{"formula": "ordered Sc0.5In0.5N", "sg": "#166", "case": "under biaxial strain of +1% in the (0001) plane", "xc": "MACE-MPA-0 (machine-learned potential)", "lowest optical phonon at the zone centre (negative if imaginary) [cm⁻¹]": 85.96}
{"formula": "BaSrPt2As2", "sg": "#164", "xc": "PET-OMAD-S (machine-learned potential)", "lowest optical phonon at the zone centre (negative if imaginary) [cm⁻¹]": 45.44}
{"formula": "wurtzite AlSb", "sg": "#186", "measured": "AlSb (zincblende, F-43m): bulk modulus 58.2 GPa", "xc": "DFT-PBEsol", "bulk modulus [GPa]": 54}
{"formula": "LiZnP", "sg": "F-43m", "case": "+2.25% uniaxial strain along [110]", "measured": "unstrained LiZnP (F-43m): highest zone-centre phonon 363 cm⁻¹ (Raman scattering)", "xc": "DFT-PBEsol", "remark": "without LO-TO splitting", "top optical phonon [cm-1]": 377}
{"formula": "Hf2GeSiO8", "sg": "I-4", "xc": "DFT-PBEsol", "remark": "without LO-TO splitting", "top optical phonon [cm-1]": 850}
{"formula": "Ti3Zr2N5", "sg": "R-3m", "xc": "DFT (LDA)", "density [g/cm³]": 6.518, "mean distance to the nearest neighbour [Å]": 2.140, "lattice constant a [Å]": 3.058, "lattice constant c [Å]": 37.38, "mean distance from the Ti site to its 6 nearest neighbours [Å]": 2.118}
{"formula": "Zr4AlN3", "sg": "#194", "xc": "DFT (LDA)", "volume [Å³/atom]": 13.7}
{"formula": "HfZr", "sg": "P-6m2", "xc": "DFT-r2SCAN", "volume [Å³/atom]": 22.9}
{"formula": "Nd2Zn3Tl3", "sg": "#47", "case": "under biaxial strain of +0.8% in the (010) plane", "xc": "DFT-PBE", "volume [Å³/atom]": 25.2}
{"formula": "LiPd2Mg", "sg": "#225", "xc": "DFT-PBE", "theoretical band gap [eV]": 0.00}
{"formula": "ScGe2SbS5", "case": "sheet, +2% uniaxial strain along a shortest lattice vector, other dimensions held", "xc": "DFT-PBE", "remark": "doubtful", "ionization energy [eV]": 6.46}
{"formula": "mohite (Cu2SnS3)", "measured": "volume 20.11 Å³/atom (diffraction)", "xc": "PET-MAD-S 1.6 (machine-learned potential)", "volume [Å³/atom]": 20.0}
{"formula": "Co3Pt2Ni3", "sg": "#115", "case": "under biaxial strain of +0.8% in the (001) plane", "xc": "DFT (LDA)", "net moment [μB/atom]": 0.91}
{"formula": "Hf3WCN3", "sg": "#99", "xc": "DFT-PBE", "remark": "doubtful", "density of states within about 0.2 eV of the Fermi level [states/eV per atom]": 0.408}
{"formula": "InGa2AlSb4", "sg": "#6", "xc": "DFT (LDA)", "lowest optical phonon at the zone centre (negative if imaginary) [cm⁻¹]": 33.06}
{"formula": "KLiHfN2", "sg": "P-4m2", "xc": "PET-OMat-S (machine-learned potential)", "shear modulus (Hill average) [GPa]": 24.21, "Young's modulus (Hill average) [GPa]": 63.86, "elastic constant C11 [GPa]": 139.5, "elastic constant C12 [GPa]": 62.27, "elastic constant C13 [GPa]": 21.52, "elastic constant C33 [GPa]": 77.84}
{"formula": "Nb2WMoSe8", "sg": "#44", "xc": "PBE+D3(BJ)", "volume [Å³/atom]": 20.4}
{"formula": "GaIn2AlO6", "sg": "#146", "xc": "SevenNet-l3i5 (machine-learned potential)", "bulk modulus [GPa]": 180}
{"formula": "AgBiS2", "sg": "#166", "measured": "AgBiS2 (P-3m1): volume 22.79 Å³/atom (diffraction)", "xc": "revPBE+D3", "volume [Å³/atom]": 22.3}
{"formula": "TiPtSe2Te2", "sg": "#164", "xc": "r²SCAN+rVV10", "density of states within about 0.2 eV of the Fermi level [states/eV per atom]": 0.476, "spin polarisation near the Fermi level [%]": 61.40, "largest spin moment on one atom [μB]": 0.309}
{"formula": "Mn2Fe2Co10NiPd", "sg": "I4/mmm", "xc": "DFT-PBEsol", "density of states within about 0.4 eV of the Fermi level [states/eV per atom]": 1.356, "spin polarisation near the Fermi level [%]": -4.82, "largest spin moment on one atom [μB]": 2.699}
{"formula": "Ba2TiVS6", "sg": "#164", "case": "under biaxial strain of -1.5% in the (11-20) plane", "xc": "DFT (LDA)", "strain normal to the (11-20) plane [%]": 1.160}
{"formula": "WSeTe", "sg": "#187", "xc": "DFT-PBE", "theoretical band gap [eV]": 0.70}
{"formula": "BiTe", "sg": "P-3m1", "case": "-1% biaxial strain in the (0001) plane", "measured": "unstrained BiTe (P-3m1): a = 6.47 Å (298 K); unstrained BiTe (tsumoite, P-3m1): density 8.16 g/cm³ (measured specific gravity)", "xc": "PBE+D3(BJ)", "lattice constant a [Å]": 4.373, "lattice constant c [Å]": 24.05, "density [g/cm³]": 8.417, "mean distance to the nearest neighbour [Å]": 3.089, "shortest distance from Te to its first shell of neighbours [Å]": 3.061, "longest distance from Te to its first shell of neighbours [Å]": 3.237}
{"formula": "PtAu", "sg": "P-6m2", "case": "+1% uniaxial strain along [0001]", "xc": "EAM (force field)", "volume [Å³/atom]": 16.1}
{"formula": "FePtB2", "sg": "#38", "xc": "PW91", "density of states within about 0.2 eV of the Fermi level [states/eV per atom]": 0.389, "mean Fermi velocity [10⁵ m/s]": 3.517, "spin polarisation near the Fermi level [%]": -11.65, "largest spin moment on one atom [μB]": 1.331}
{"formula": "Al2Ga2P3As", "sg": "Pm", "case": "at 1 GPa", "xc": "DFT-PBE", "remark": "doubtful", "mean electron mass [m_e]": 0.30}
{"formula": "FePd2", "sg": "#164", "xc": "PET-OMat-S (machine-learned potential)", "volume [Å³/atom]": 14.4}
{"formula": "LaTa3O9", "sg": "C2/m", "xc": "DFT-PBEsol", "remark": "doubtful", "hole mass (harmonic mean over directions) [m_e]": 1.622}
{"formula": "tetragonal BiOI", "sg": "P4/nmm", "xc": "PBE+D3(BJ)", "static permittivity": 44.0}
{"formula": "Cr2VWMn4", "sg": "#166", "xc": "PET-OMat-S (machine-learned potential)", "shear modulus (Hill average) [GPa]": 101.5, "Young's modulus (Hill average) [GPa]": 263.8, "elastic constant C11 [GPa]": 353.4, "elastic constant C12 [GPa]": 154.5, "elastic constant C13 [GPa]": 150.4, "elastic constant C33 [GPa]": 356.8}
{"formula": "SiSe2", "sg": "P3121", "case": "-0.5% biaxial strain in the (0001) plane", "measured": "unstrained SiSe2 (Ibam): volume 28.28 Å³/atom (diffraction)", "xc": "DFT-PBEsol", "volume [Å³/atom]": 24.4}